Calculated properties

r²SCAN run on orthorhombic FeIr2Ni5 (space group Pbam), Ir-193 Mossbauer data finished: QS(Ir) = -0.19 mm/s, electric field gradient (EFG) Vzz at iridium nuclei = -1.13 ×10²¹ V/m², electric field gradient asymmetry η at the iridium nucleus = 0.81
HSE06 run on SrPdSbO6 (space group P312) finished: max. abs. magnetic moment per Pd atom (within atomic spheres) = 0.28 Bohr magnetons, max. abs. magnetic moment per O atom (within atomic spheres) = 0.26 Bohr magnetons
r²SCAN+U shifted to the HSE06 gap run on monoclinic O5Ti3 (space group C2/m) finished: direct-transition absorption coefficient α(589 nm) = 19 per μm
HSE06+SOC run on monoclinic P2Pd (space group C2/c) finished: undoped Seebeck coefficient at 600 K in the density-of-states scattering model = -778 uV/K, undoped Seebeck coefficient at 900 K in the density-of-states scattering model = -499 uV/K
r²SCAN run on orthorhombic AgO6Pd3 (space group Cmmm) finished: TCW = 48 K
revTPSS run on B1 LaSb finished: lattice constant a = 6.502 Å; vs lab value: a = 6.49 Å (diffraction)
r²SCAN run on Ce6B2C3Br3 (space group P2/m) finished: electric field gradient (EFG) Vzz at boron nuclei = -1.59 ×10²¹ V/m², electric field gradient asymmetry η at the boron nucleus = 0.14, B quadrupolar coupling magnitude = 1.56 MHz, highest NQR transition frequency for B = 0.784 MHz
DD-RSH-CAM run on rhombohedral GaInO4Zn (space group R3m), substitutional Ti on the In site (remark: further charges may be stable) finished: ZPL energy for hole capture by the 0 charge state = 3.84 eV, peak emission energy Eem for hole capture at charge 0 (if radiative) = 2.69 eV
G₀W₀@r²SCAN, plus r²SCAN's shift by spin-orbit coupling run on orthorhombic Se5Th2 (space group Pbcn), geometry: r2SCAN finished: calculated minimum direct band gap = 1.48 eV
r²SCAN+SOC run on orthorhombic As3Ga5S3 (space group Pmm2) finished: σa/τ (undoped, 600 K) = 2.7e-05 ×10¹⁸ per Ω m s, conductivity-to-relaxation-time ratio (undoped, b direction, 600 K) = 7.3e-06 ×10¹⁸ per Ω m s, c-axis electrical conductivity per relaxation time σ/τ of the undoped material at 600 K = 1.1e-05 ×10¹⁸ per Ω m s
r²SCAN with HSE06 band edges run on cubic Ga5O12Y3 (space group Ia-3d), Ga-on-Y antisite, defect formation energy minimized over growth conditions (remark: further charges may be stable) finished: defect formation energy ΔHD,q (q = +1, EF = EV) = 0.58 eV
r²SCAN+SOC run on orthorhombic BaS5Sn2 (space group Pccn), hole transport finished: maximum power factor divided by relaxation time at 300 K = 14 ×10¹⁰ W/(m K² s), maximum power factor divided by relaxation time at 600 K = 18 ×10¹⁰ W/(m K² s), maximum power factor divided by relaxation time at 900 K = 19 ×10¹⁰ W/(m K² s)
r²SCAN run on cubic Co3Fe (space group Fm-3m) finished: lowest volume plasmon energy Ep = 15.49 eV, Q_LSP (−ε′/ε″) at 633 nm = 0.12
HSE06+SOC run on half-Heusler PtSnTi, hole transport finished: thermoelectric power at 300 K and a carrier density of 1e+18 cm⁻³ = 617 uV/K, thermoelectric power at 300 K and a carrier density of 1e+19 cm⁻³ = 419 uV/K, thermoelectric power at 300 K and a carrier density of 1e+20 cm⁻³ = 228 uV/K, thermoelectric power at 300 K and a carrier density of 1e+21 cm⁻³ = 78 uV/K
r²SCAN+rVV10 run on Ba3AgU2S9 (space group P3m1) finished: Ag 4d orbital occupancy per atom = 9.7, occupied Ag 4d band center relative to the valence band maximum = -3.49 eV, Ba 5p orbital occupancy per atom = 6.0, occupied Ba 5p band center relative to the valence band maximum = -13.27 eV, U 6d orbital occupancy per atom = 3.0, U 5f orbital occupancy per atom = 2.9
r²SCAN run on monoclinic AgLa2Si2 (space group C2/m) finished: distance to the convex hull = 22 meV/atom, cohesive energy per atom = 4.69 eV atom⁻¹, density of states at the Fermi level = 0.19 per eV per atom, γ_bare = 2.25 mJ/(mol K²), ρ_calc = 5.97 g/cm³
r²SCAN run on monoclinic AgHgPS4 (space group Pc) finished: electric field gradient (EFG) Vzz at mercury nuclei = 8.92 ×10²¹ V/m², electric field gradient asymmetry η at the mercury nucleus = 0.20, Hg quadrupolar coupling magnitude = 83.5 MHz, highest NQR transition frequency for Hg = 42.0 MHz
r²SCAN with HSE06 band edges run on rhombohedral AlH6K2Li (space group R-3m), interstitial Al finished: ZPL energy for hole capture by the +1 charge state = 2.18 eV, lattice reorganization energy λ (h⁺ capture, initial q = +1) = 1.10 eV, mean phonon energy of the q → q + 1 hole-capture transition with q = +1 = 117 meV, classical nonradiative hole-trapping barrier (defect charge +1 before capture) = 0.26 eV, peak emission energy Eem for hole capture at charge +1 (if radiative) = 1.08 eV, PL FWHM (300 K, hole capture, initial charge +1) = 0.86 eV
r²SCAN run on Fe2GaAl (space group P4/mmm) finished: average QTAIM charge of Fe = -0.39 e, average QTAIM charge of Ga = -0.41 e, average QTAIM charge of Al = 1.20 e
r²SCAN run on trigonal Mg2O8P2Sr (space group P-3), T = 300 K finished: lattice heat conductivity = 2.3 W/(m K), lattice thermal conductivity κl in the absence of isotopic disorder = 2.3 W/(m K), phonon thermal conductivity κph in grains of size 100 nm = 2.0 W/(m K), thermal diffusivity of the lattice = 1.2 mm²/s, heat-capacity-weighted anharmonic linewidth (% of frequency) = 2.9
r²SCAN run on Nb6PtC4 (space group Cmcm) finished: electric field gradient (EFG) Vzz at platinum nuclei = 20.6 ×10²¹ V/m², electric field gradient asymmetry η at the platinum nucleus = 0.21
r²SCAN with HSE06 band edges run on scheelite-type BaWO4 (space group I41/a), Ta on W's site, in the growth that favours it most (remark: further charges may be stable) finished: defect formation energy ΔHD,q (q = 0, EF = EV) = 2.07 eV, defect formation energy ΔHD,q (q = -1, EF = EV) = 3.92 eV
r²SCAN+rVV10 with HSE06 band edges run on rhombohedral BiScTe3 (space group R3m), substitutional Gd on the Bi site, defect formation energy minimized over growth conditions finished: defect formation energy E^f for a mid-gap Fermi level = 0.28 eV
r²SCAN run on ZrPtAu (space group I4mm) finished: electric field gradient (EFG) Vzz at gold nuclei = -15.2 ×10²¹ V/m², electric field gradient asymmetry η at the gold nucleus = 0.00, Au quadrupolar coupling magnitude = 201 MHz, highest NQR transition frequency for Au = 100 MHz
r²SCAN+rVV10 run on orthorhombic AuSb2 (space group Cmcm), Au-197 Mossbauer data finished: QS(Au) = 1.37 mm/s, electric field gradient (EFG) Vzz at gold nuclei = 12.6 ×10²¹ V/m², electric field gradient asymmetry η at the gold nucleus = 0.38
r²SCAN+rVV10 shifted to the HSE06 gap run on triclinic C36H22F10 (space group P-1) finished: calculated offset of the absorption onset above the band gap = 0.09 eV, direct-transition absorption coefficient α(589 nm) = 1.1 per μm
HSE06+SOC run on monoclinic InLa2O6Sc (space group P21/c), hole transport finished: maximum power factor divided by relaxation time at 300 K = 9.3 ×10¹⁰ W/(m K² s), maximum power factor divided by relaxation time at 600 K = 19 ×10¹⁰ W/(m K² s), maximum power factor divided by relaxation time at 900 K = 25 ×10¹⁰ W/(m K² s)
r²SCAN run on HgZn(SCN)4 (space group I-4) finished: electric field gradient (EFG) Vzz at carbon nuclei = -3.62 ×10²¹ V/m²
HSE06 run on rhombohedral BaSe8Ti4 (space group R-3m) finished: calculated E_gap = 0.13 eV
r²SCAN run on CaMgAu2Al (space group I-4m2) finished: electric field gradient (EFG) Vzz at gold nuclei = 18.0 ×10²¹ V/m², electric field gradient asymmetry η at the gold nucleus = 0.73, Au quadrupolar coupling magnitude = 238 MHz, highest NQR transition frequency for Au = 129 MHz
r²SCAN+SOC run on orthorhombic Co6YZn6 (space group Immm) finished: m_orb(Y) for M ∥ c = -0.007 Bohr magnetons, orbital contribution to the Y magnetic moment with spins oriented along the a axis = -0.009 Bohr magnetons
HSE06+SOC run on orthorhombic BaIn4Ir (space group Pmma), hole transport finished: thermoelectric power at 600 K and a carrier density of 1e+18 cm⁻³ = 9 uV/K, thermoelectric power at 600 K and a carrier density of 1e+19 cm⁻³ = 9 uV/K, thermoelectric power at 600 K and a carrier density of 1e+20 cm⁻³ = 9 uV/K